{"formula": "FeNi6As", "sg": "P4/mmm", "xc": "r2SCAN + spin-orbit coupling", "magnetic anisotropy constant [MJ/m³]": 0.51, "magnetic anisotropy energy [meV per magnetic atom]": 0.047, "magnetic anisotropy field [T]": 1.4, "magnetic hardness parameter": 0.90, "bound on the energy product [kJ/m³]": 158}
{"formula": "P3121 AlAsO4(01-12) grown on R-3c Al2O3(01-12)", "xc": "r2SCAN+rVV10", "interface dipole [eV]": 0.55}
{"formula": "Fe2Rh9Cu", "sg": "P4/mmm", "xc": "r2SCAN + spin-orbit coupling", "magnetic anisotropy constant [MJ/m³]": -0.27, "magnetic anisotropy energy [meV per magnetic atom]": -0.14}
{"formula": "RbHgAuSe2", "sg": "P2/c", "xc": "r2SCAN+rVV10", "quadrupole coupling size (Hg) [MHz]": 148, "highest NQR line (Hg) [MHz]": 81.9, "field gradient Vzz (Au) [×10²¹ V/m²]": -49.7, "field gradient's asymmetry (Au)": 0.22, "quadrupole coupling size (Au) [MHz]": 658, "highest NQR line (Au) [MHz]": 332}
{"formula": "La3ONS2", "sg": "C2/m", "case": "S vacancy (V_S), site 4i at 0.37 0 0.52, in the growth that favours it most", "xc": "r2SCAN with HSE06 band edges", "remark": "further charges may be stable", "formation energy with Fermi level at valence band top (charge +1) [eV]": -1.46, "formation energy with Fermi level at valence band top (charge 0) [eV]": 1.23}
{"formula": "Ag5AuZn6", "sg": "Immm", "case": "197Au Mössbauer spectrum", "xc": "r2SCAN", "quadrupole splitting (Au) [mm/s]": 0.23}
{"formula": "ScAuGe", "sg": "P63mc", "xc": "r2SCAN", "quadrupole coupling size (Au) [MHz]": 64.9, "highest NQR line (Au) [MHz]": 32.5}
{"formula": "HfTi3", "sg": "P63/mmc", "xc": "r2SCAN", "electrons outside the atoms per formula unit": 0.07}
{"formula": "Ce3Tl", "sg": "Pm-3m", "xc": "r2SCAN", "magnetic moment [μB/atom]": 1.2}
{"formula": "non-crystalline Sb15Te85 (at.%)", "xc": "r2SCAN+rVV10", "density [g/cm³]": 5.691, "mean coordination": 2.338, "mean bond length [Å]": 2.840}
{"formula": "Y3ScS6", "sg": "P21/m", "case": "hole carriers", "xc": "HSE06 + spin-orbit coupling", "Seebeck coefficient at 300 K (doping 1e+21 per cm³) [μV/K]": 5}
{"formula": "RhBO3", "sg": "R-3c", "xc": "r2SCAN", "electron polaron mass [m_e]": 2.2}
{"formula": "Sn(100)/VC(110)", "xc": "r2SCAN+rVV10", "work of separation [J/m²]": 2.09, "work of adhesion (at most twice the metal's surface energy) [J/m²]": 1.19, "contact angle [degrees]": 0}
{"formula": "Y5AuSn3", "sg": "P63/mcm", "xc": "r2SCAN", "field gradient Vzz (Au) [×10²¹ V/m²]": -16.1, "field gradient's asymmetry (Au)": 0.00, "quadrupole coupling size (Au) [MHz]": 213, "highest NQR line (Au) [MHz]": 107}
{"formula": "Ca3Ge", "sg": "Cmcm", "xc": "r2SCAN", "states at Fermi level [per eV per atom]": 0.21, "unenhanced Sommerfeld coefficient [mJ/(mol K²)]": 1.96}
{"formula": "NaSrCrH6", "sg": "F-43m", "xc": "r2SCAN + spin-orbit coupling", "magnetic anisotropy constant [MJ/m³]": -0.016, "magnetic anisotropy energy [meV per magnetic atom]": -0.011}
{"formula": "Ag5Au", "sg": "P4/mmm", "case": "197Au Mössbauer spectrum", "xc": "r2SCAN", "quadrupole splitting (Au) [mm/s]": 0.51, "field gradient Vzz (Au) [×10²¹ V/m²]": 4.83, "field gradient's asymmetry (Au)": 0.00}
{"formula": "BiInO4", "sg": "P2/c", "case": "(111)-oriented surface, outermost layer O, subsurface O, from the bulk band edges", "xc": "r2SCAN", "surface ionization energy [eV]": 6.0}
{"formula": "I-42d CuAlSe2(110) grown on R3c BiAlO3(11-20)", "xc": "r2SCAN+rVV10", "interface dipole [eV]": 1.93}
{"formula": "Zr6IrCu5", "sg": "Cmmm", "case": "193Ir Mössbauer resonance", "xc": "r2SCAN", "quadrupole splitting (Ir) [mm/s]": 0.30, "field gradient Vzz (Ir) [×10²¹ V/m²]": 1.94, "field gradient's asymmetry (Ir)": 0.00}
{"formula": "HgNpCl3", "sg": "P-1", "xc": "r2SCAN+rVV10", "field gradient Vzz (Hg) [×10²¹ V/m²]": -5.45, "field gradient's asymmetry (Hg)": 0.89, "quadrupole coupling size (Hg) [MHz]": 51.0, "highest NQR line (Hg) [MHz]": 28.7}
{"formula": "PtTe2", "sg": "P63mc", "xc": "r2SCAN+rVV10", "field gradient Vzz (Pt) [×10²¹ V/m²]": 8.79, "field gradient's asymmetry (Pt)": 0.00}
{"formula": "Mg2Hf3Pt3", "sg": "P63/mcm", "xc": "r2SCAN", "field gradient's asymmetry (Pt)": 0.23}
{"formula": "Zr6CoAu2", "sg": "P-62m", "case": "197Au Mössbauer resonance", "xc": "r2SCAN", "quadrupole splitting (Au) [mm/s]": 3.29, "field gradient Vzz (Au) [×10²¹ V/m²]": 31.0, "field gradient's asymmetry (Au)": 0.00}
{"formula": "Sc3Ag4", "sg": "I4/mmm", "xc": "r2SCAN", "electrons outside the atoms per formula unit": 0.11}
{"formula": "NbCoIrZn", "sg": "F-43m", "case": "193Ir Mössbauer resonance", "xc": "r2SCAN", "quadrupole splitting (Ir) [mm/s]": -0.16, "field gradient Vzz (Ir) [×10²¹ V/m²]": -1.07, "field gradient's asymmetry (Ir)": 0.00}
{"formula": "Li3Co2Fe2O8", "sg": "P-1", "xc": "r2SCAN+U", "volume [Å³/atom]": 9}
{"formula": "CoPdPt2", "sg": "R3m", "xc": "r2SCAN + spin-orbit coupling", "orbital moments (spins along c, Co) [μB]": 0.078, "orbital moments (spins along c, Pd) [μB]": 0.036, "orbital moments (spins along a, Co) [μB]": 0.025, "orbital moments (spins along a, Pd) [μB]": 0.011}
{"formula": "SrAgSeF", "sg": "P4/nmm", "xc": "HSE06 + spin-orbit coupling", "undoped conductivity over relaxation time (900 K) [×10¹⁸ per Ω m s]": 2.7e-05}
{"formula": "Zn3In2Se6", "sg": "R3", "case": "In self-interstitial (In_i), in the growth that favours it most", "xc": "r2SCAN+rVV10 with HSE06 band edges", "remark": "further charges may be stable", "formation energy with Fermi level at valence band top (charge +3) [eV]": -2.10}
{"formula": "Li2IrO3", "sg": "C2/c", "observed": "Li2IrO3 (C2/m): band gap 0.34 eV (optical conductivity onset)", "xc": "r2SCAN", "calculated least direct gap [eV]": 0.66, "calculated band gap with spin-orbit coupling [eV]": 0.57}
{"formula": "Rb2Na3ReO6", "sg": "C2/m", "case": "F on O's site, site 4i at 0.3 0 0.67", "xc": "r2SCAN with HSE06 band edges", "remark": "further charges may be stable", "classical barrier to nonradiative capture (hole capture at charge 0) [eV]": 0.47}